Calculated properties

crystal; symmetry; system; theory; bulk modulus [GPa]; experiment
TiAlN2; I-42d; -; DFT-PBEsol; 202; -
half-Heusler NbFeBi; F-43m; -; DFT (LDA); 173; -
Ga2AsN; P-4m2; -; PET-OMAD-S (machine-learned potential); 104; -
rock-salt potassium bromide; -; -; DFT-PBEsol; 16; bulk modulus = 15.39 GPa (NaCl structure, 298 K, from single-crystal elastic constants)
alpha-chromium; -; at p = 4 GPa; PET-OMAD-S (machine-learned potential); 265; Cr (Im-3m) at ambient pressure: bulk modulus = 160 GPa (298 K)
TiAl3-type NbGa3; -; -; DFT-PBEsol; 139; -
zinc-blende boron phosphide; -; -; DFT-PBEsol; 170; bulk modulus = 172 GPa
rock-salt barium sulfide; Fm-3m; -; DFT-PBEsol; 47; bulk modulus = 55.1 GPa (high-pressure X-ray diffraction)